Computed values

According to LAK, tetragonal CaZr₂Ir₂ (#139) ((001) in-plane biaxial strain of -3%) has an atomic volume of 22.4 A^3/atom.
At the hybrid DFT (HSE06) level, Pb5Se4Te (R-3m) (at 4 GPa) shows an atomic volume of 28.3 A^3/atom.
According to r2SCAN+rVV10, tetragonal FeCo₃Al₂ (#123) has an atomic volume of 11.3 A^3/atom.
At the vdW-DF-C09 level, tetragonal Ru₂Ni (#139) shows an atomic volume of 12.6 A^3/atom.
At the r2SCAN+D3(BJ) level, monoclinic AlGaS₂F₂ (#6) shows an atomic volume of 19.0 A^3/atom.
At the MACE-MPA-0 (machine-learned potential) level, hexagonal NbAu₂ (#191) shows an atomic volume of 17.5 A^3/atom. In experiments on it, the volume is 16.69 Å³/atom (diffraction).
At the DFT-PBEsol level, trigonal LaSnSbS₆ (#149) shows an atomic volume of 24.9 A^3/atom.
According to r2SCAN50, rhombohedral CdHg₃ZnS₅ (#160) (P = 1.5 GPa) has an atomic volume of 23.5 A^3/atom.
According to PET-OMat-S (machine-learned potential), hexagonal LiBeAs (#194) has an atomic volume of 15.7 A^3/atom. In the lab, LiBeAs (P4/nmm) shows a volume of 14.57 Å³/atom (diffraction).
At the DFT-PBEsol level, W4NbMo3 (Cm) shows an atomic volume of 15.7 A^3/atom.
At the DFT-PBEsol level, HfRh2Zn (Pmmm) shows an atomic volume of 15.0 A^3/atom.
According to PET-OMAD-S (machine-learned potential), cubic Li₃Tl (#225) (P = 3 GPa) has an atomic volume of 16.2 A^3/atom. Experiment gives Li3Tl (Fm-3m) at ambient pressure a volume of 18.55 Å³/atom (diffraction).